DFT results

HSE06 hybrid DFT predicts that InGaN2 in I-42d has a theoretical least direct gap of 1.53 eV and a theoretical band gap with spin-orbit coupling of 1.53 eV. Measurements on In0.5Ga0.5N (alloy, wurtzite, P63mc) find a band gap of 1.75 eV (film, 295 K, optical absorption).
r2SCAN, of the electrons alone, at long wavelengths predicts that Sr18NiTi6Si2O36 in Fmmm has a refractive index of 2.169 and a birefringence of 0.133.
strained cells' levels (r2SCAN, without spin-orbit coupling) gives As2Te3 in Pnn2 (temperature: 300, bands: hse06, carriers: holes, doping: 19) a holes' deformation potential of 2.2 eV.
r2SCANh gives Ti2PoO6 in C2/c a volume of 11 Å³/atom.
rev-vdW-DF2 gives BiCO3 in R3m, #160 an energy of formation of -1.3 eV/atom.
HSE06 hybrid DFT predicts that Be2AlAsSe2 in Cmc21, #36 has a theoretical least direct gap of 3.43 eV, a theoretical band gap with spin-orbit coupling of 3.05 eV, a density of 4.06 g/cm³ and an energy above competing phases of 60 meV/atom.
vdW-DF3-opt2 predicts that Pb3As2 in R-3m, #166 has a density of 8.80 g/cm³, an energy above competing phases of -15 meV/atom and a states at Fermi level of 0.21 per eV per atom.
r2SCAN meta-GGA gives Zn3As2 (trizinc diarsenide) in Cmmm, #65 an energy of formation of -0.2 eV/atom. Experiment gives Zn3As2 (phase not stated) a formation enthalpy of -133.89 kJ/mol (single crystal, 298.15 K).